Simulation summary

According to r2SCAN, the Cr-Ga compound Cr4Ga (No. 87) has a density of states within about 0.2 eV of the Fermi level of 0.874 states/eV per atom.

At the optB88-vdW level, the U-Al compound UAl2 (No. 227) (uniaxially strained by +3% along [001]) shows a density of states within about 0.2 eV of the Fermi level of 1.791 states/eV per atom, a spin polarisation near the Fermi level of 38.63 % and a largest spin moment on one atom of 2.171 μB.

According to r2SCAN, the strontium scandium sulfide SrScS2 (No. 166) has a density of states within about 0.2 eV of the Fermi level of 0.444 states/eV per atom, a mean Fermi velocity of 4.986 10⁵ m/s, a shear modulus (Hill average) of 50.64 GPa, a Young's modulus (Hill average) of 124.2 GPa, an elastic constant C11 of 134.2 GPa and an elastic constant C12 of 35.77 GPa.

According to HSE06, LiUFe4P4 (Cmmm) has a density of states within about 0.2 eV of the Fermi level of 0.412 states/eV per atom.

According to optB88-vdW, the molybdenum gallium silicide Mo2GaSi (No. 194) has a density of states within about 0.2 eV of the Fermi level of 0.590 states/eV per atom.

According to LDA, a sheet of CuCl2 has a density of states within about 0.2 eV of the Fermi level of 0.860 states/eV per atom.

According to r2SCAN, the Co-Pd-In compound CoPd4In (No. 65) (in the unit cell of AuPd4In) has a density of states within about 0.2 eV of the Fermi level of 0.385 states/eV per atom, a spin polarisation near the Fermi level of -13.57 %, a shear modulus (Hill average) of 37.04 GPa, a Young's modulus (Hill average) of 100.4 GPa, a largest spin moment on one atom of 2.280 μB and a Poisson's ratio (Hill average) of 0.356.

According to r2SCAN+rVV10, the Ta-Rh-Fe compound Ta4RhFe3 (No. 123) has a density of states within about 0.2 eV of the Fermi level of 0.781 states/eV per atom, a spin polarisation near the Fermi level of 37.88 % and a largest spin moment on one atom of 1.890 μB.

At the PBEsol level, D019 Fe3Ge (P63/mmc) (+2.4% uniaxial strain along [0001], other dimensions held) shows a density of states within about 0.2 eV of the Fermi level of 0.678 states/eV per atom, a spin polarisation near the Fermi level of -27.84 %, a largest spin moment on one atom of 2.116 μB and a uniaxial stress, positive in tension of 7.822 GPa. Experiment gives unstrained Fe3Ge (hexagonal kagome, Mn3Sn type, P63/mmc) an ordered moment of 2 μB (for Fe).

At the HSE06 level, Y2FeMoCSi2 (No. 8) shows a density of states within about 0.2 eV of the Fermi level of 0.348 states/eV per atom.

At the WC level, the Mn-Au-Ag compound MnAu2Ag6 (No. 2) (+2% [100] uniaxial strain, lateral dimensions fixed) shows a density of states within about 0.2 eV of the Fermi level of 0.348 states/eV per atom, a spin polarisation near the Fermi level of -19.48 % and a largest spin moment on one atom of 4.058 μB.

At the PBEsol level, the Nb-Rh compound Nb8Rh (No. 69) shows a density of states within about 0.2 eV of the Fermi level of 0.855 states/eV per atom, a shear modulus (Hill average) of 64.02 GPa, a Young's modulus (Hill average) of 173.4 GPa, a Poisson's ratio (Hill average) of 0.354, a longitudinal speed of sound in a polycrystal of 5.551 km/s and a transverse speed of sound in a polycrystal of 2.639 km/s.